## rock salt RbI (Fm-3m, #225)
r²SCAN+rVV10 results
longitudinal sound velocity: 2.38 km s⁻¹
transverse sound velocity vt: 1.28 km s⁻¹
Debye temperature θD: 107 K
lab value: longitudinal speed of sound 2.24 km/s (B1, polycrystal), transverse speed of sound 1.198 km/s (298 K), Debye temperature 103 K (from elastic constants)

## LaIn₃ (Pm-3m, #221)
BLYP results
longitudinal sound velocity: 3.08 km s⁻¹
transverse sound velocity vt: 1.65 km s⁻¹
Debye temperature θD: 177 K
lab value: Debye temperature 170 K (AuCu3 type, calorimetric, specific heat)